formula	space group	case	theory	remark	result	experimental value
Hg2Cu2S3Te	Cm	-	PBEsol+D3	-	D(E) averaged from about 0.2 eV below to about 0.2 eV above EF 0.542 states/eV per atom	-
AgNaBeSiSe4	C2	-	HSE12s	-	calculated band gap 2.1 eV	-
Ga2CoIr2FeMn2	P-4m2	-	DFT-PBEsol	-	elastic constant C13 207.7 GPa; elastic constant C33 282.0 GPa; elastic constant C44 144.7 GPa; largest local magnetic moment (spin contribution) 2.861 μ_B; Voigt-Reuss-Hill Poisson ratio ν_VRH 0.339; longitudinal sound speed in the polycrystalline material 5.249 km/s	-
CdSr2H6	P-3m1	-	DFT-PBEsol	-	mass density 4.478 g cm⁻³; average nearest-neighbour interatomic distance 2.120 Å; cell length a 5.454 Å; lattice constant c 4.228 Å; average distance from the Cd site to its 6 nearest neighbors 1.999 Å	-
Ba4AsSe3	Pm-3m	-	WC	-	calculated band gap 0.0 eV	-
SnF4	C2/c	-	rVV10	-	V/N 12 Å³ per atom	SnF4 (I4/mmm): volume 13.01 Å³/atom (diffraction)
ordered HgSe0.8Te0.2	R3m	-	SOGGA11	-	V/N 34 Å³ per atom	-
Hg2Pb3S4Se	R3m	-	SCAN	doubtful: it includes the strain energy of another functional's geometry	E_form -0.4 eV atom⁻¹	-
W2CoPtNi2	P4mm	-	v2-sregTM	-	magnetic moment per atom 0.2 μB/atom	-
TiBaP2	R-3m	-	rev-vdW-DF2	-	lowest Γ-point phonon frequency excluding acoustic modes (imaginary reported as negative) 107.1 1/cm	-
Ni2CoGaO6	R3	+2% biaxial strain in the (0001) plane	DFT-HSE06	-	calculated band gap 1.7 eV	-
Al4Cu4NiCo	Cm	+1% axial strain along [001] at fixed cross-section	PET-OMat-S (machine-learned potential)	-	E_strain 0.692 meV atom⁻¹; uniaxial stress (tension positive) 1.643 GPa	-
SrCa2Te3	P-3m1	-	HSE12s	-	calculated band gap 2.4 eV	-
PbBaAs	P21/m	-	DFT (LDA)	-	D(E) averaged from about 0.2 eV below to about 0.2 eV above EF 0.659 states/eV per atom	-
Mg2Hg2SeTe3	P3m1	-	DFT-r2SCAN	-	mass density 5.705 g cm⁻³; average nearest-neighbour interatomic distance 2.757 Å; cell length a 4.545 Å; lattice constant c 14.83 Å; average distance from the Mg site to its 4 nearest neighbors 2.788 Å	-
ordered Cs0.5Na1.5S	P-4m2	-	DFT-PBEsol	-	V/N 29 Å³ per atom	-
MnPt4Ru5	P4/mmm	-	MACE-MPA-0 (machine-learned potential)	not the ground state	lowest Γ-point phonon frequency excluding acoustic modes (imaginary reported as negative) 53.64 1/cm	-
SnInCu6	P-6m2	-	DFT-r2SCAN	-	D(E) averaged from about 0.2 eV below to about 0.2 eV above EF 0.297 states/eV per atom	-
Ni2CoFeMn2	P3m1	strained +4.5% in shear between [11-20] and [1-100]	DFT-r2SCAN	-	magnetic moment per atom 2.3 μB/atom	-
Nb2SrS6	P-31m	-	M06-SX	-	calculated direct band gap 2.148 eV; median energy of optical transitions 3.928 eV	-
PbSrTe2	P4/mmm	keeping the CaPbTe2 lattice	WC	-	calculated direct band gap 0.938 eV	-
Ni3MnFe	Cmcm	at a pressure of 2.5 GPa	DFT-r2SCAN	-	V/N 11 Å³ per atom	-
WZ InAs	-	+3% axial strain along [0001] at fixed cross-section	DFT-r2SCAN	-	E_strain 8.497 meV atom⁻¹; uniaxial stress (tension positive) 3.145 GPa	-
Cu3Pd4Pt	Pmmm	-	PET-OMAD-S (machine-learned potential)	-	lowest Γ-point phonon frequency excluding acoustic modes (imaginary reported as negative) 85.20 1/cm	-